Pt2AgCu in P4mm
functional: rev-vdW-DF2
volume: 15.1 Å³ per atom

Ag2Al in I4/mmm
functional: GGA-PBEsol
volume: 16.0 Å³ per atom

NaBiSe2 in R-3m
functional: BLYP+U
volume: 29.4 Å³ per atom

Cs2PbClBr5 in I4mm
functional: HSE
volume: 38.6 Å³ per atom

In3Te2S2 in C2/m
functional: r²SCAN
volume: 26.8 Å³ per atom

Ni5In in Cmmm
functional: optB88-vdW
volume: 12.4 Å³ per atom

Li2Ga in Cmcm
functional: r²SCAN
volume: 15.3 Å³ per atom
experiment: volume 15.83 Å³/atom (diffraction)

Tl2PdClBr3 in Amm2
functional: HSE
volume: 35.2 Å³ per atom

CoNiGa2Ge2 in P-4m2
functional: HSE
volume: 14.2 Å³ per atom

ordered K0.5Li0.5MgBi in P4mm
functional: PET-OMat-S (machine-learned potential)
volume: 33.2 Å³ per atom

RuPdSi2 in P4/mmm
functional: r²SCAN
volume: 13.2 Å³ per atom

Cs2LiInCl6 in Fm-3m, pressure: 1 GPa
functional: PET-MAD-S 1.6 (machine-learned potential)
volume: 26.5 Å³ per atom
experiment: Cs2LiInCl6 (R-3m) at ambient pressure: volume 28.02 Å³/atom (diffraction)

Hf2ZrN in Cmmm, -1.2% uniaxial deformation along [010]
functional: r2SCAN+rVV10
volume: 17.4 Å³ per atom

Al4NPAs2 in P-42m
functional: r²SCAN
volume: 18.4 Å³ per atom

SrSnP2O8 in P-3
functional: BLYP
volume: 14.0 Å³ per atom
experiment: SrSnP2O8 (C2/c): volume 13.23 Å³/atom (293 K, diffraction)

ordered Sr2AsCl0.5Br0.5 in P2/m
functional: vdW-DF3-opt1
volume: 30.9 Å³ per atom

In4Al2NAs5 in Pm
functional: r²SCAN
volume: 24.1 Å³ per atom

ScZrN2 in P4/mmm, -0.5% uniaxial deformation along [110]
functional: LAK
volume: 12.0 Å³ per atom

RhGaS in Pmn2_1
functional: r²SCAN
volume: 16.2 Å³ per atom

BaIn2 in Imma
functional: AM05
volume: 31.4 Å³ per atom

TiMoGe in P4/nmm
functional: mBEEF
volume: 15.1 Å³ per atom

Sn3Se2I2 in C2/m
functional: r2SCAN+rVV10
volume: 34.2 Å³ per atom

ordered La2S2Te0.5Se0.5 in C2/m
functional: r2SCAN+D4+SOC
volume: 34.5 Å³ per atom

RbSrAs in P4/nmm
functional: HSE
volume: 39.8 Å³ per atom